crystal & symmetry & functional & result & measured \\
\hline
β-NiAl & - & r2SCAN+D3 & rigidity modulus μ of the isotropic aggregate 89.5 GPa; isotropic modulus of elasticity E 231 GPa; isotropic Poisson's ratio 0.291; c$_{11}$ 243 GPa; c$_{12}$ 154 GPa; c$_{13}$ 154 GPa & shear modulus 71.5 GPa (polycrystal, 295 K), Young's modulus 190 GPa, Poisson's ratio 0.31 (single crystal, aggregate average of measured single-crystal constants), C11 199 GPa, C12 135.4 GPa (single crystal) \\
cubic Al1 Fe3 & Fm$\bar{3}$m & DFT (PBE) & rigidity modulus μ of the isotropic aggregate 69.3 GPa; isotropic modulus of elasticity E 183 GPa; isotropic Poisson's ratio 0.324; c$_{11}$ 203 GPa; c$_{12}$ 159 GPa; c$_{13}$ 159 GPa & Young's modulus 141 GPa (D03, 298 K), C11 170.99 GPa (DO3), C12 131 GPa (298 K) \\
monoclinic B4 C1 & Cm & BEEF-vdW & rigidity modulus μ of the isotropic aggregate 202 GPa; isotropic modulus of elasticity E 472 GPa; isotropic Poisson's ratio 0.168 & B4 C1 (R-3m): shear modulus 197.3 GPa (ceramic, 298 K, ultrasonic); B4 C1 (phase not stated): Poisson's ratio 0.17 (ceramic, hot pressed, minor secondary phases, dynamic); B4 C1 (rhombohedral, R-3m): Young's modulus 450 GPa (293 K) \\
cubic Au1 In2 & Fm$\bar{3}$m & DFT (PBE) & rigidity modulus μ of the isotropic aggregate 18.2 GPa; isotropic modulus of elasticity E 49.2 GPa; isotropic Poisson's ratio 0.349; c$_{11}$ 76.7 GPa; c$_{12}$ 43.4 GPa; c$_{13}$ 43.4 GPa & - \\
cubic Nb1 Rh3 & Pm$\bar{3}$m & OFR2 & rigidity modulus μ of the isotropic aggregate 161 GPa; isotropic modulus of elasticity E 405 GPa; isotropic Poisson's ratio 0.258; c$_{11}$ 439 GPa; c$_{12}$ 199 GPa; c$_{13}$ 199 GPa & - \\
cubic BaF2 & Fm-3m & BEEF-vdW & rigidity modulus μ of the isotropic aggregate 22.8 GPa; isotropic modulus of elasticity E 59.2 GPa; isotropic Poisson's ratio 0.298; c$_{11}$ 81.7 GPa; c$_{12}$ 32.3 GPa; c$_{13}$ 32.3 GPa & shear modulus 25.49 GPa (fluorite, single crystal, 298 K, Hill average of single-crystal constants, ultrasonic pulse), Young's modulus 65.3 GPa (single crystal, in the (111) plane, from single-crystal elastic compliances), Poisson's ratio 0.307 (298 K, Hill average of single-crystal elastic constants), C11 89.5 GPa (cubic, single crystal, 298 K, adiabatic), C12 41.6 GPa (298 K, adiabatic) \\
Ta2AlC MAX phase & P63/mmc & r2SCAN meta-GGA & rigidity modulus μ of the isotropic aggregate 129 GPa; isotropic modulus of elasticity E 321 GPa; isotropic Poisson's ratio 0.243; c$_{11}$ 359 GPa; c$_{12}$ 134 GPa; c$_{13}$ 134 GPa & shear modulus 121 GPa (211 MAX phase), Young's modulus 292 GPa (211 MAX phase), Poisson's ratio 0.2 (211 MAX phase) \\
brucite Mg(OH)$_{2}$ & P$\bar{3}$m1 & rVV10 & rigidity modulus μ of the isotropic aggregate 39.4 GPa; isotropic modulus of elasticity E 95.3 GPa; isotropic Poisson's ratio 0.210; c$_{11}$ 160 GPa; c$_{12}$ 46.8 GPa; c$_{13}$ 15.3 GPa & shear modulus 33.4 GPa (Brillouin elastic constants), C11 156.7 GPa (brucite, trigonal, single crystal, 300 K, Brillouin scattering), C12 44.4 GPa (brucite (CdI2-type, trigonal), single crystal, 300 K, Brillouin spectroscopy), C13 12 GPa (brucite, trigonal, single crystal, 300 K, Brillouin scattering) \\
orthorhombic Ca1 O3 Pt1 & Cmcm & r2SCANh & rigidity modulus μ of the isotropic aggregate 84.7 GPa; isotropic modulus of elasticity E 219 GPa; isotropic Poisson's ratio 0.293; c$_{11}$ 393 GPa; c$_{12}$ 105 GPa; c$_{13}$ 70.6 GPa & - \\
skutterudite LaRu$_{4}$P$_{12}$ & - & BLYP & rigidity modulus μ of the isotropic aggregate 91.5 GPa; isotropic modulus of elasticity E 224 GPa; isotropic Poisson's ratio 0.223; c$_{11}$ 249 GPa; c$_{12}$ 77.0 GPa; c$_{13}$ 77.0 GPa & - \\
211 MAX phase Nb$_{2}$AlC & - & B3LYP & rigidity modulus μ of the isotropic aggregate 115 GPa; isotropic modulus of elasticity E 279 GPa; isotropic Poisson's ratio 0.214; c$_{11}$ 298 GPa; c$_{12}$ 77.0 GPa; c$_{13}$ 106 GPa & shear modulus 117 GPa, Young's modulus 294 GPa (ceramic), Poisson's ratio 0.21 \\
cubic In$_{2}$O$_{3}$ & - & BLYP & rigidity modulus μ of the isotropic aggregate 55.4 GPa; isotropic modulus of elasticity E 146 GPa; isotropic Poisson's ratio 0.315; c$_{11}$ 210 GPa; c$_{12}$ 92.0 GPa; c$_{13}$ 92.0 GPa & In2O3 (phase not stated): Young's modulus 160.03 GPa (film, 298 K, crystallised by plasma bombardment at -800 V bias, on glass, 30 nm indentation depth, nanoindentation) \\
orthorhombic Fe2 Mg1 O4 & Imma & HSEsol & rigidity modulus μ of the isotropic aggregate 87.6 GPa; isotropic modulus of elasticity E 229 GPa; isotropic Poisson's ratio 0.305 & Fe2 Mg1 O4 (alloy, Fd-3m): shear modulus 80.1 GPa (ultrasonics at 300 MPa) \\
fluorite CdF$_{2}$ & - & r2SCAN0 & rigidity modulus μ of the isotropic aggregate 37.1 GPa; isotropic modulus of elasticity E 101 GPa; isotropic Poisson's ratio 0.357; c$_{11}$ 200 GPa; c$_{12}$ 76.5 GPa; c$_{13}$ 76.5 GPa & shear modulus 33 GPa, Poisson's ratio 0.358 (fluorite, 295 K, Hill average of single-crystal constants, ultrasonic pulse), C11 184 GPa (cubic), C12 66.7 GPa \\
orthorhombic Co1 Fe2 O4 & Imma & DFT-LDA & rigidity modulus μ of the isotropic aggregate 65.3 GPa; isotropic modulus of elasticity E 180 GPa; isotropic Poisson's ratio 0.382 & Co1 Fe2 O4 (Fd-3m): Poisson's ratio 0.307 (polycrystal, 95% dense, ultrasonic longitudinal and transverse speeds) \\
C49 ZrSi$_{2}$ & - & DFT-LDA & rigidity modulus μ of the isotropic aggregate 106 GPa; isotropic modulus of elasticity E 255 GPa; isotropic Poisson's ratio 0.199; c$_{11}$ 261 GPa; c$_{12}$ 87.1 GPa; c$_{13}$ 101 GPa & Young's modulus 234.8 GPa (ceramic, 293 K, hot pressed, grain size 20-30 um), Poisson's ratio 0.22 \\
B2 TlCl & - & optB88-vdW & rigidity modulus μ of the isotropic aggregate 11.3 GPa; isotropic modulus of elasticity E 29.9 GPa; isotropic Poisson's ratio 0.322; c$_{11}$ 46.6 GPa; c$_{12}$ 18.8 GPa; c$_{13}$ 18.8 GPa & shear modulus 9.2 GPa, Young's modulus 24 GPa, Poisson's ratio 0.324 (CsCl type, 298 K, Hill average from single-crystal constants, ultrasonic pulse), C11 40.1 GPa (single crystal), C12 15.5 GPa (cubic, single crystal, 298 K) \\
chalcopyrite CuInTe$_{2}$ & - & RPBE & rigidity modulus μ of the isotropic aggregate 18.5 GPa; isotropic modulus of elasticity E 47.6 GPa; isotropic Poisson's ratio 0.284; c$_{11}$ 52.5 GPa; c$_{12}$ 29.3 GPa; c$_{13}$ 28.7 GPa & Young's modulus 64 GPa (chalcopyrite, ultrasound), Poisson's ratio 0.313 \\
strontiofluorite (SrF$_{2}$) & - & vdW-DF3-opt2 & rigidity modulus μ of the isotropic aggregate 34.7 GPa; isotropic modulus of elasticity E 89.9 GPa; isotropic Poisson's ratio 0.296; c$_{11}$ 125 GPa; c$_{12}$ 47.4 GPa; c$_{13}$ 47.4 GPa & shear modulus 34.95 GPa (fluorite, 298 K, Hill average of single-crystal constants, ultrasonic pulse), Young's modulus 89.91 GPa (single crystal), Poisson's ratio 0.29 (cubic, polycrystal, 293 K), C11 124 GPa, C12 43.05 GPa (fluorite, single crystal, 300 K, ultrasonic) \\
rutile NiF2 & P42/mnm & r2SCAN+rVV10 & rigidity modulus μ of the isotropic aggregate 33.3 GPa; isotropic modulus of elasticity E 92.1 GPa; isotropic Poisson's ratio 0.381; c$_{11}$ 139 GPa; c$_{12}$ 131 GPa; c$_{13}$ 102 GPa & shear modulus 45.9 GPa (rutile, 300 K, Hill average from single-crystal elastic constants, ultrasonic pulse), Poisson's ratio 0.331 (rutile, 300 K, Hill average from single-crystal elastic constants, ultrasonic pulse), C11 145 GPa (300 K, ultrasonic pulse superposition), C12 110.4 GPa (300 K, ultrasonic pulse superposition), C13 90.9 GPa (300 K, ultrasonic pulse superposition) \\
tetragonal B4 Li2 O7 & I4$_{1}$cd & DFT-LDA & rigidity modulus μ of the isotropic aggregate 45.2 GPa; isotropic modulus of elasticity E 99.2 GPa; isotropic Poisson's ratio 0.0965; c$_{11}$ 132 GPa; c$_{12}$ -6.4 GPa; c$_{13}$ 24.2 GPa & C11 130.9 GPa (tetragonal), C12 1.5 GPa (tetragonal), C13 30 GPa (single crystal) \\
diopside (CaMgSi$_{2}$O$_{6}$) & - & r2SCAN+rVV10 & rigidity modulus μ of the isotropic aggregate 76.2 GPa; isotropic modulus of elasticity E 189 GPa; isotropic Poisson's ratio 0.241; c$_{11}$ 225 GPa; c$_{12}$ 80.6 GPa; c$_{13}$ 63.6 GPa & shear modulus 67 GPa (pyroxene, 300 K), Young's modulus 165 GPa (diopside, polycrystal, quasi-isotropic average), Poisson's ratio 0.252 (diopside, single crystal, 298 K, Hill average from single-crystal elastic constants, Brillouin scattering) \\
zinc-blende AlP & F$\bar{4}$3m & optB88-vdW & rigidity modulus μ of the isotropic aggregate 48.4 GPa; isotropic modulus of elasticity E 122 GPa; isotropic Poisson's ratio 0.257; c$_{11}$ 127 GPa; c$_{12}$ 61.7 GPa; c$_{13}$ 61.7 GPa & - \\
AlB2-type ZrB$_{2}$ & - & r2SCAN+D3 & rigidity modulus μ of the isotropic aggregate 245 GPa; isotropic modulus of elasticity E 553 GPa; isotropic Poisson's ratio 0.130; c$_{11}$ 592 GPa; c$_{12}$ 54.3 GPa; c$_{13}$ 125 GPa & shear modulus 221.2 GPa, Young's modulus 489 GPa (ceramic, 298 K, 99.8% dense), Poisson's ratio 0.144 (AlB2 type), C11 567.8 GPa (single crystal, 300 K), C12 57 GPa (hexagonal), C13 120.5 GPa (single crystal, 300 K) \\
CsTi3Bi5 & P6/mmm & r2SCAN+D4 & rigidity modulus μ of the isotropic aggregate 16.2 GPa; isotropic modulus of elasticity E 40.8 GPa; isotropic Poisson's ratio 0.264; c$_{11}$ 85.8 GPa; c$_{12}$ 36.9 GPa; c$_{13}$ 13.5 GPa & - \\
tetragonal WSi2 & I4/mmm & HSE06 hybrid DFT & rigidity modulus μ of the isotropic aggregate 216 GPa; isotropic modulus of elasticity E 499 GPa; isotropic Poisson's ratio 0.157; c$_{11}$ 472 GPa; c$_{12}$ 125 GPa; c$_{13}$ 99.6 GPa & shear modulus 204 GPa, Young's modulus 467.9 GPa, Poisson's ratio 0.15 (single crystal, ultrasonic pulse echo at room temperature), C11 442.8 GPa, C12 121.7 GPa, C13 81 GPa \\
W & - & revPBE+D3 & rigidity modulus μ of the isotropic aggregate 168 GPa; isotropic modulus of elasticity E 431 GPa; isotropic Poisson's ratio 0.281; c$_{11}$ 561 GPa; c$_{12}$ 211 GPa; c$_{13}$ 211 GPa & shear modulus 150 GPa, Young's modulus 411 GPa (isotropic), Poisson's ratio 0.28 (bulk), C11 523.3 GPa (single crystal, 298 K), C12 200 GPa (single crystal, 298 K) \\
Ni3V2O8 & Cmce & AM05 & rigidity modulus μ of the isotropic aggregate 65.5 GPa; isotropic modulus of elasticity E 171 GPa; isotropic Poisson's ratio 0.303; c$_{11}$ 225 GPa; c$_{12}$ 100 GPa; c$_{13}$ 98.8 GPa & - \\
hexagonal CrH & P6$_{3}$/mmc & DFT-LDA & rigidity modulus μ of the isotropic aggregate 180 GPa; isotropic modulus of elasticity E 448 GPa; isotropic Poisson's ratio 0.240; c$_{11}$ 495 GPa; c$_{12}$ 194 GPa; c$_{13}$ 168 GPa & - \\
monoclinic Ag1 Au1 Te4 & P2/c & OFR2 & rigidity modulus μ of the isotropic aggregate 21.1 GPa; isotropic modulus of elasticity E 52.6 GPa; isotropic Poisson's ratio 0.248; c$_{11}$ 63.9 GPa; c$_{12}$ 26.1 GPa; c$_{13}$ 22.9 GPa & - \\
cubic B6 La1 & Pm$\bar{3}$m & DFT-LDA & rigidity modulus μ of the isotropic aggregate 142 GPa; isotropic modulus of elasticity E 341 GPa; isotropic Poisson's ratio 0.201; c$_{11}$ 510 GPa; c$_{12}$ 29.8 GPa; c$_{13}$ 29.8 GPa & Young's modulus 479 GPa (298 K), Poisson's ratio 0.2, C11 453.3 GPa (single crystal, 300 K, sound velocity), C12 18 GPa (single crystal, 200 K, ultrasonic) \\
L12 FeNi3 & Pm-3m & r2SCAN0 & rigidity modulus μ of the isotropic aggregate 99.5 GPa; isotropic modulus of elasticity E 254 GPa; isotropic Poisson's ratio 0.277; c$_{11}$ 260 GPa; c$_{12}$ 156 GPa; c$_{13}$ 156 GPa & C11 246 GPa (298 K), C12 148 GPa (298 K) \\